{"compound": "Ca3AsClBr2", "space_group": "P4/mmm", "method": "MS2", "V/N [A^3/atom]": 29.0}
{"compound": "trigonal Hf3TaAl2", "space_group": "P-3m1", "method": "r2SCAN meta-GGA", "computed Eg [eV]": 0.00}
{"compound": "tetragonal rubidium niobate (RbNbO3)", "space_group": "P4mm", "method": "PET-OMat-S (machine-learned potential)", "V/N [A^3/atom]": 17.3, "measured": "RbNbO3 (P-1): volume 17.24 Å³/atom (diffraction)"}
{"compound": "SbB3O6", "space_group": "C2", "method": "DFT (PBEsol)", "Debye temperature ΘD from the average sound velocity [K]": 446.4}
{"compound": "ceria (cerium dioxide)", "system": "+3% shear strain between [001] and [110]", "method": "r2SCAN meta-GGA", "E(ε) − E(0) [meV per atom]": 2.082, "σ_shear [GPa]": 1.658}
{"compound": "monoclinic ordered Sc0.25Ga0.25Al0.5N", "space_group": "Pm", "system": "-1% biaxial strain in the (100) plane", "method": "HSE06 hybrid DFT", "computed Eg (direct) [eV]": 4.597}
{"compound": "YSc2S3", "space_group": "P-3m1", "method": "WC", "V/N [A^3/atom]": 18.2}
{"compound": "rhombohedral BaCaAsBr", "space_group": "R-3m", "method": "PET-OMat-S (machine-learned potential)", "lowest zone-center optical phonon frequency (negative if imaginary) [cm^-1]": 37.22, "κl,avg (300 K) [W/mK]": 0.689, "lattice contribution to the thermal conductivity normal to the c axis at 300 K [W/mK]": 0.816, "lattice thermal conductivity κL along c at 300 K [W/mK]": 0.435, "Tr(κL)/3 at 300 K with zero isotopic mass variance [W/mK]": 0.691}